Simulation summary

DFT (PBEsol) gives NaCuVN2 [P-4m2] a volumetric mass density of 4.155 g/cm^3, an average nearest-neighbor distance of 2.079 Å, an a of 3.458 Å, a c of 5.530 Å and a mean bond length between the Na site and its 10 nearest neighbours of 2.939 Å.
DFT (r2SCAN) predicts that kappa-Fe3AlC (-2.25% biaxial strain parallel to (110), zero out-of-plane strain) has an average DOS within approximately ±0.2 eV of the Fermi level of 0.602 states/eV per atom, a DOS spin polarization near EF of 28.31 % and a max. atomic spin moment ms of 1.576 μ_B.
DFT (r2SCAN) gives a sheet of GeTe (+2% biaxial strain in its plane) a lowest q = 0 optical phonon frequency ν_opt (minus sign if imaginary) of 66.17 1/cm.
DFT (PBE) gives TiN [P63/mmc] (on the lattice of ZrN) (remark: doubtful) an average band velocity magnitude at EF of 2.775 10⁵ m/s.
GFN1-xTB (tight binding) gives Al4As3Sb [R3m] a lowest q = 0 optical phonon frequency ν_opt (minus sign if imaginary) of -26.18 1/cm.
DFT (PBEsol) predicts that Nb2O5 [I4/mmm] has an a of 5.230 Å, a c of 9.613 Å, a volumetric mass density of 3.357 g/cm^3 and an average nearest-neighbor distance of 1.905 Å. Measurements on Nb2O5 (phase not stated) find a density of 4.47 g/cm³ (theoretical (fully dense)).
DFT (PBEsol) predicts that Hf6CO [P312] has a volumetric mass density of 13.26 g/cm^3, an average nearest-neighbor distance of 2.225 Å, an a of 5.535 Å, a c of 5.187 Å and a mean bond length between the Hf site and its 2 nearest neighbours of 2.233 Å.
DFT (PBEsol) gives BaPbSn2O6 [P4/mmm] (remark: doubtful) a volume of 14 A^3/atom.
DFT (PBEsol) gives rhombohedral La2Ni7 (biaxial ε∥ = -1%, (0001) plane) an a of 4.902 Å, a c of 36.66 Å, a volumetric mass density of 8.995 g/cm^3, an average nearest-neighbor distance of 2.526 Å, a minimum first-shell distance around Ni of 2.426 Å and a longest Ni bond length in the first coordination shell of 2.816 Å. In the lab, unstrained La2Ni7 (Ce2Ni7 type, P63/mmc) shows a density of 8.345 g/cm³ (single crystal, 293 K, X-ray density, single-crystal X-ray diffraction).
HSE06@PBE gives Al6PAs5 [P3m1] a computed VBM–CBM gap of 2.0 eV.
DFT (PBEsol) gives magnesium metastannate [R3c] (-3% [0001] uniaxial strain) a computed VBM–CBM gap of 2.5 eV. Experimentally, MgSnO3 (phase not stated) has an optical gap of 3.38 eV (film, direct allowed, spray-deposited from 1:1 Mg:Sn solution, annealed at 500 C, Tauc plot).
HSE06@PBE gives HAlO2 [Pmn21] a computed direct band gap of 7.818 eV.
revPBE gives MoSi2 [P6/mmm] a Fermi-level density of states of 0.501 states/eV per atom and an energy per atom referenced to the P6222 structure of 617.1 meV per atom.
DFT (PBEsol) predicts that rock-salt GeSe [Fm-3m] has a G_VRH of 50.33 GPa, a polycrystalline Young's modulus (Hill) of 121.0 GPa, a C11 of 190.8 GPa, a C12 of 5.98 GPa and a C44 of 32.70 GPa.
hybrid DFT (HSE06) predicts that Ge3SnO8 [C2/m] has a computed VBM–CBM gap of 3.1 eV.
DFT (PBEsol) gives MnS [R-3m] (+2.4% biaxial strain in the (0001) plane) a volume of 16 A^3/atom. Experimentally, unstrained MnS (F-43m) has a volume of 21.95 Å³/atom (diffraction).
DFT (PBE) gives Nb3AlN4 [Pm-3m] a volumetric mass density of 7.152 g/cm^3, an average nearest-neighbor distance of 2.190 Å, an a of 4.379 Å and a mean bond length between the Al site and its 6 nearest neighbours of 2.190 Å.
PW91 predicts that AgAsO2 [C2] (+1% [001] uniaxial strain) has a computed VBM–CBM gap of 2.3 eV.
CHGNet 0.3.0 (machine-learned potential) gives AgAlO2 [P63/mmc] (+0.5% biaxial strain in the (0001) plane) an energy difference ΔE with respect to the unstrained lattice of 0.430 meV per atom and an average in-plane normal stress (+ tensile, − compressive) of 1.192 GPa.
DFT (PBE) gives Al3P2Sb [Imm2] a computed direct band gap of 0.750 eV.
DFT (r2SCAN) predicts that W2NbCN2 [Cm] (ordered Cm structure with 44% unlike-atom pairs) has a volume of 11 A^3/atom.
optB88-vdW gives HfSnS4 [P-3m1] (-1.6% [11-20] uniaxial strain) a computed VBM–CBM gap of 1.1 eV.
MACE-MPA-0 (machine-learned potential) gives Li6CdCl8 [Fm-3m] (remark: without LO-TO splitting) a maximum zone-center phonon frequency (no LO-TO splitting) of 379 1/cm.
DFT (PBEsol) predicts that Eu2GaAl3 [R-3m] (-1.5% biaxial strain in the (0001) plane) has a volume of 20 A^3/atom.
PBE+D4 gives CaIn2Si2 [P4mm] (+0.5% [001] uniaxial strain) a volume of 27 A^3/atom.
optB88-vdW predicts that Ba3HfSn2O9 [P4/mmm] has a volume of 15 A^3/atom.
MACE-MPA-0 (machine-learned potential) gives MgZnSc4Se8 [F-43m] (biaxial ε∥ = -2%, (001) plane) a volume of 24 A^3/atom.
PET-OMat-S (machine-learned potential) predicts that BaSrZrNbO6 [F-43m] (biaxial ε∥ = +0.8%, (110) plane) has a volume of 15 A^3/atom.
DFT (PBEsol) gives rock-salt calcium selenide [Fm-3m] a volume of 25 A^3/atom.
SCAN gives In2Ga2AlN5 [R3m] a computed VBM–CBM gap of 1.6 eV.
hybrid DFT (HSE06) gives hexagonal mercury(II) oxide a computed VBM–CBM gap of 2.6 eV. Experiment gives HgO (Pnma) a band gap of 2.21 eV (300 K).
DFT (r2SCAN) gives In6N5P [P3m1] (biaxial ε∥ = -1.6%, (0001) plane) an average DOS within approximately ±0.4 eV of the Fermi level of 0.060 states/eV per atom, an energy difference ΔE with respect to the unstrained lattice of 6.507 meV per atom and an average in-plane normal stress (+ tensile, − compressive) of -3.750 GPa.